DFT results

In experiments on BeTe (F-43m), the band gap is 2.8 eV. At the GLLB-SC level, wurtzite BeTe [P6_3mc] shows a theoretical energy band gap of 3.44 eV.
According to r2SCAN+D3(BJ), Mg2GeO4 [P-3m1] (+1.6% uniaxial strain along [11-20], other dimensions held) has a harmonic average of the effective mass of holes over crystal directions of 6.422 m₀.
At the DFT-PBEsol level, La2NiTi3O10 [I-4m2] shows an average volume per atom of 11.6 Å3/atom.
Measurements on GaP (P63mc) find a band gap of 2.19 eV (nanostructure, film, 10 K, photoluminescence excitation). According to DFT (r2SCAN), wurtzite GaP [P6_3mc] has a theoretical energy band gap of 1.74 eV.
At the DFT (r2SCAN) level, Ba4PbTi5O15 [P4/mmm] shows a lattice parameter a of 3.987 Å, a cell length c of 19.92 Å, a ρ of 6.480 g cm⁻³, a mean NN distance of 2.153 Å, a shortest Ti–neighbor distance in the first coordination shell of 1.948 Å and a distance from titanium to the furthest atom in its first coordination sphere of 2.006 Å.
According to rigid-ion Morse (force field), Cr2O3 [R-3c] (+2.4% shear strain between [11-20] and [1-100]) has an E(ε) − E(0) of 1.980 meV/atom and a shear stress of 2.688 GPa.
According to DFT-PBE, PbZrO3 [I4/mcm] has a theoretical lowest direct band-gap energy E_dir of 2.288 eV.
At the MACE-MPA-0 (machine-learned potential) level, RuGe [P6_3/mmc] (started as NiAs type) (remark: doubtful: it relaxed to a cell whose proportions differ from the given one's by over 8%) shows an enthalpy of formation of -0.21 eV atom⁻¹.
According to DFT (LDA), Ti4CN [I-4m2] has an average volume per atom of 12.4 Å3/atom.
At the DFT-PBEsol level, Na2VNbO6 [Fm-3m] (remark: doubtful) shows a ⟨ε_∞⟩ of 9.753 and a polarization-averaged long-wavelength refractive index of 3.123.
As measured, SrRuO3 (orthorhombic perovskite, Pnma) at ambient pressure has a saturation moment per atom of 0.28 μB. According to DFT-PBEsol, cubic SrRuO3 (at 7.5 GPa) has a total magnetic moment per atom of 0.26 μB per atom.
According to DFT (LDA), GaInAsSb [Pmm2] has an enthalpy of formation of -0.15 eV atom⁻¹.